DFT results

Al3Ag (100) surface (space group P4/nmm), 8.6 Å thin film by TM → E_vac − E_F 4.1 eV
CuYTe2 (space group P2/m), P_Te defect (next to 2 Cu), 1 of 16 replaced by HSE06 → calculated largest energy gap near the Fermi level 0.869 eV, calculated ε(lowest unoccupied) − ε(highest occupied) 0.000 eV [experiment: undoped CuYTe2 (low-temperature trigonal, P-3m1): band gap = 0.6 eV (ceramic)]
Cu3Ti4 (space group P6/mmm) by HSEsol → volume 14 Å³ per atom
Rh3Pt5 (space group I4/mmm), neutral Pt vacancy (next to 6 Pt and 6 Rh), 32-atom cell, Rh-rich by HSE06 (remark: doubtful: it includes the strain energy of another functional's geometry) → defect formation enthalpy ΔH_f 1.2 eV
CdK2GeO4 (100) surface (space group I-4), 11.8 Å thin film by LDA → ionization potential (IP) 5.8 eV
Ga3Co2Sr (space group Cmcm), Ni_Co defect, 1 of 8 replaced by optB86b-vdW (remark: doubtful: it includes the strain energy of another functional's geometry) → energy of substitution -0.4 eV
CoNi2CuPt (space group C2) by SOGGA → calculated band gap E_g 0.0 eV
Al8CuWTi2 (space group Amm2), Fe_Al defect (next to 8 Al, 1 Cu, 2 Ti and 1 W), 1 of 24 replaced by r²SCAN → lattice constant a 8.004 Å, lattice parameter b 3.840 Å, c-axis length 11.72 Å, average nearest-neighbor distance at the 12-coordinate dopant site 2.720 Å, volumetric strain based on volume per atom -0.837 %
La5As4Bi (space group I4/mmm) by r²SCAN → lattice constant a 4.458 Å, c-axis length 31.43 Å
PtIr3Zr2Si4 (space group P-4m2), V_Ir⁰ defect (5-fold site), pure-element reservoirs, 40-atom supercell by vdW-DF2 (remark: doubtful: it includes the strain energy of another functional's geometry) → defect formation enthalpy ΔH_f 0.9 eV
NiFeY10Te8 (space group P4/m) by HSE06 → electronic DOS in a window of about ±0.4 eV centered on the Fermi energy 0.505 states/eV per atom, ω_max(Γ) of the simulation cell 203.6 cm-1
HgFr2F6 (space group Fm-3m), V_F⁰ defect, 36-atom supercell by MS-PBEl (remark: doubtful: the average over energy may be far from the value at the Fermi level itself, and can even change the other way) → electronic DOS in a window of about ±0.4 eV centered on the Fermi energy 0.601 states/eV per atom